First-principles data

K3SO2 (space group P3) | DFT (LDA) | E_form -1.39 eV atom⁻¹
Sn4S3Se5 (space group Pm), ultrathin sheet, 1 layer | PET-OMAD-S+D3(BJ) (machine-learned potential) | E_form -0.31 eV atom⁻¹
fluorite calcium fluoride | PET-MAD-S 1.6 (machine-learned potential) | E_form -4.27 eV atom⁻¹; vs observed: formation enthalpy -1228 kJ/mol (cubic)
BeCdSn2P4 (space group I-4) | DFT-PBE | E_form -0.16 eV atom⁻¹
SrNi2As2 (strontium nickel arsenide) (space group I4/mmm) | rVV10 (remark: doubtful: it includes the strain energy of another functional's geometry) | E_form -0.61 eV atom⁻¹
Ge2Si (space group C2/m) | DFT-r2SCAN | E_form 0.01 eV atom⁻¹
Mn-Fe-Co compound MnFe2Co (space group Cmmm) | PET-OMat-S (machine-learned potential) | E_form 0.04 eV atom⁻¹
CdGePAs (space group R3m) | SevenNet-l3i5 (machine-learned potential) | E_form -0.03 eV atom⁻¹
HfSeTe (space group P3m1) | PET-OMAD-S (machine-learned potential) (remark: doubtful: it includes the strain energy of another functional's geometry) | E_form -1.07 eV atom⁻¹
Sn5S4Se6 (space group P-3m1) | r2SCAN+rVV10 (remark: doubtful: it includes the strain energy of another functional's geometry) | E_form -0.49 eV atom⁻¹
SnPbSi4Ge6 (space group C2) | PET-OMat-S (machine-learned potential) | E_form 0.13 eV atom⁻¹
MnBi2S2Te2 (space group R3m), ultrathin sheet, 1 layer | rev-vdW-DF2 | E_form -0.24 eV atom⁻¹
Fe2Co3Ni3 (space group P4mm) | DFT-PBEsol | E_form -0.04 eV atom⁻¹
Ba2SnGe5 (space group Amm2) | DFT (LDA) | E_form -0.44 eV atom⁻¹
Zr2Sn2S4Te3Se, ultrathin sheet | PET-OMAD-S (machine-learned potential) | E_form -0.74 eV atom⁻¹
alpha-strontium disilicide | DFT-PBE (remark: doubtful: it includes the strain energy of another functional's geometry) | E_form -0.43 eV atom⁻¹; vs observed: SrSi2 (I41/amd): formation enthalpy -120.9 kJ/mol (298 K, Knudsen effusion mass spectrometry and weight loss)
HfSnS2Se2 (space group Pm) | rev-vdW-DF2 (remark: doubtful: it includes the strain energy of another functional's geometry) | E_form -0.93 eV atom⁻¹
Ag-Co compound AgCo3 (space group Pm-3m) | PET-OMat-S (machine-learned potential) | E_form 0.35 eV atom⁻¹
TaVNb4N6 (tantalum vanadium niobium nitride) (space group P-62m) | revPBE (remark: doubtful: it includes the strain energy of another functional's geometry) | E_form -0.99 eV atom⁻¹
HfSiTe4 (space group Cmc21) | DFT-PBE | E_form -0.43 eV atom⁻¹
Hf2P3I3 (space group Pm) | DFT-r2SCAN (remark: doubtful: it includes the strain energy of another functional's geometry) | E_form -0.54 eV atom⁻¹
wurtzite AlN (space group P63mc) | revTPSS (remark: doubtful: it includes the strain energy of another functional's geometry) | E_form -1.45 eV atom⁻¹; vs observed: formation enthalpy -318 kJ/mol (298 K, Kubaschewski thermochemical tables)
Hf2VSe6 (space group C2/m) | PBE+D3(BJ) | E_form -1.07 eV atom⁻¹
Si4C (space group I-4m2) | DFT (LDA) | E_form 0.26 eV atom⁻¹